Simulation summary

At the DFT-r2SCAN level, half-Heusler CuMgSb [F-43m] shows a volume of 19.7 Å3/atom. Measurements on CuMgSb (F-43m) find a volume of 19.55 Å³/atom (diffraction).
At the r²SCAN+rVV10 level, orthorhombic Ga3CsTe4 [Pbam] shows a volume of 34.5 Å3/atom.
According to DFT-r2SCAN, orthorhombic BaB4C2N2 [Cmce] has a volume of 13.7 Å3/atom.
According to DFT-r2SCAN, tetragonal Cu6Ni2Tb3CsSi6As2 [P-4m2] has a volume of 17.4 Å3/atom.
At the r²SCAN+rVV10 level, rhombohedral CdMg2N2 [R-3m] shows a volume of 14.6 Å3/atom.
At the r²SCAN+rVV10 level, rhombohedral BiHg2K12Te5 [R-3m] shows a volume of 41.5 Å3/atom.
According to DFT-r2SCAN, Nd4Si2O7Te2S [I41/amd] has a volume of 17.4 Å3/atom.
According to r²SCAN+rVV10, rhombohedral Al7Ga6Sb13 [R3] has a volume of 28.9 Å3/atom.
According to DFT-r2SCAN, trigonal Sn3AuAg3PtLi4 [P3m1] has a volume of 17.2 Å3/atom.
At the DFT-r2SCAN level, monoclinic Pt4NiTe4 [P2/m] shows a volume of 21.0 Å3/atom.
According to DFT-r2SCAN, trigonal Nb3Al4O14 [P3] has a volume of 10.2 Å3/atom.
At the r²SCAN+rVV10 level, trigonal Sc6KTe6Se3 [P-31m] shows a volume of 30.4 Å3/atom.
At the r²SCAN+U level, triclinic Mn8Sb16O33 [P1] shows a volume of 16.1 Å3/atom.
According to DFT-r2SCAN, Zr3Ru2OsB3 [P2/m] has a volume of 13.3 Å3/atom.
According to DFT-HSE06, trigonal MoV3CrScO9 [P-3] has a volume of 10.5 Å3/atom.
At the DFT-r2SCAN level, tetragonal AgLaPoO [P4/nmm] shows a volume of 23.5 Å3/atom.